At the r2SCAN meta-GGA level, Nb7MoN8 [Pmm2] (ε_biax = +2.4% in the (010) plane) shows an atomic volume of 11.0 Å³ per atom.
At the GGA-PBE level, Sr2ZrTiO6 [P4/mmm] shows an atomic volume of 13.4 Å³ per atom.
According to PET-MAD-S 1.6 (machine-learned potential), ordered Zr0.75Hf0.25O2 [P4/mmm] (external pressure of 4.5 GPa) has an atomic volume of 10.7 Å³ per atom.
According to GGA-PBEsol, Li2MgSb [P6_3/mmc] has an atomic volume of 21.7 Å³ per atom.
At the vdW-DF-cx level, BaSrRu2O6 [Amm2] (+0.5% uniaxial strain along [001]) shows an atomic volume of 12.7 Å³ per atom.
According to AM05, antiperovskite Mn3ZnC (ISPIN = 1) has an atomic volume of 10.4 Å³ per atom.
According to PET-MAD-S 1.6 (machine-learned potential), ordered Ga0.25In0.75N [Pm] (ε_biax = +2% in the (001) plane) has an atomic volume of 14.8 Å³ per atom.
According to PET-OMat-S (machine-learned potential), ordered Sc0.5In0.5N [R-3m] has an atomic volume of 12.3 Å³ per atom.
According to r2SCAN meta-GGA, rhombohedral cadmium metastannate has an atomic volume of 13.1 Å³ per atom.
According to GGA-PBE, NiCu [P-6m2] has an atomic volume of 11.5 Å³ per atom.
According to GGA-PBE, strontium titanium oxide [Amm2] has an atomic volume of 12.3 Å³ per atom. In experiments on SrTiO3 (Pm-3m), the volume is 11.91 Å³/atom (diffraction).
At the r2SCAN meta-GGA level, Si8C5Ge3 [Cm] (under uniaxial strain of +1.2% in the [001] direction) shows an atomic volume of 13.8 Å³ per atom.